Task: estimate the HSE06 result for KCsH₂Cl₄ (I422, no. 97).
Answer: volume 28 Å³ per atom

Task: estimate the MACE-MPA-0 (machine-learned potential) result for PdTiZr (P4/nmm, no. 129) ((001) in-plane biaxial strain of -0.8%).
Answer: volume 18 Å³ per atom

Q: What does r²SCAN+D3(BJ) give for 3R-NbS2 (R3m) (-0.5% biaxial strain in the (0001) plane)?
A: The volume is 19 Å³ per atom.

Q: What does r²SCAN+D3(BJ) give for Ga₂Cd₃MgCa₆ (I4mm, no. 107)?
A: The volume is 26 Å³ per atom.

Task: estimate the PBEsol result for Rh10SnPb (C2/m) (-2% uniaxial strain along [100]).
Answer: volume 15 Å³ per atom

Task: estimate the r2SCAN result for BeCdZn2Te4 (R3m).
Answer: volume 29 Å³ per atom

Q: What does HSEsol give for SnFeAg₂S₄ (Fmm2, no. 42)?
A: The volume is 22 Å³ per atom.
In experiments on SnFeAg2S4 (I-42m), the volume is 22.57 Å³/atom (diffraction).

Q: What does r²SCAN+rVV10+SOC give for Ta₂K₂SeS₃ (P3m1, no. 156)?
A: The volume is 20 Å³ per atom.

Task: estimate the r²SCAN+rVV10 result for RhPtW (I4mm, no. 107).
Answer: volume 15 Å³ per atom

Task: estimate the r²SCAN+SOC result for PtK₂As₂ (Cmcm, no. 63).
Answer: volume 28 Å³ per atom

Q: What does PBEsol give for SnTi₂O₆ (P3̄1m, no. 162)?
A: The volume is 11 Å³ per atom.

Q: What does PBEsol give for AgMgBO3 (P-1)?
A: The volume is 11 Å³ per atom.

Q: What does PBEsol give for Al₃Co₂Mo (P4/mmm, no. 123)?
A: The volume is 12 Å³ per atom.

Task: estimate the PET-MAD-S 1.6 (machine-learned potential) result for ordered In₀.₇₅Al₀.₂₅P (R3m, no. 160).
Answer: volume 24 Å³ per atom

Q: What does mBEEF give for W5TaAl2 (P-4m2)?
A: The volume is 15 Å³ per atom.

Task: estimate the r²SCAN+SOC result for AgLa₂Mg (Fm3̄m, no. 225).
Answer: volume 30 Å³ per atom

Q: What does PBEsol give for WTa₃Ti₂C₃ (P3m1, no. 156)?
A: The volume is 13 Å³ per atom.

Q: What does PET-OMat-S (machine-learned potential) give for AlCoRu (Cmcm, no. 63) ((001) in-plane biaxial strain of +0.8%)?
A: The volume is 13 Å³ per atom.

Task: estimate the HSE06 result for NaSc2BiO6 (R3) (at 8 GPa).
Answer: volume 12 Å³ per atom

Task: estimate the PBEsol result for Cu₂IrTi (P4/mmm, no. 123).
Answer: volume 13 Å³ per atom

Task: estimate the PBEsol result for IrMo (P4/mmm, no. 123).
Answer: volume 15 Å³ per atom
In experiments on IrMo (Pmma), the volume is 14.64 Å³/atom (diffraction).

Q: What does PET-OMAD-S (machine-learned potential) give for BiInO₄ (P2/c, no. 13) ((001) in-plane biaxial strain of -1.5%)?
A: The volume is 13 Å³ per atom.

Q: What does MACE-MPA-0 (machine-learned potential) give for Be₄S₃O (P4̄3m, no. 215)?
A: The volume is 12 Å³ per atom.

Task: estimate the PET-OMAD-S (machine-learned potential) result for AlIn₂Sc₂N₅ (R3m, no. 160).
Answer: volume 11 Å³ per atom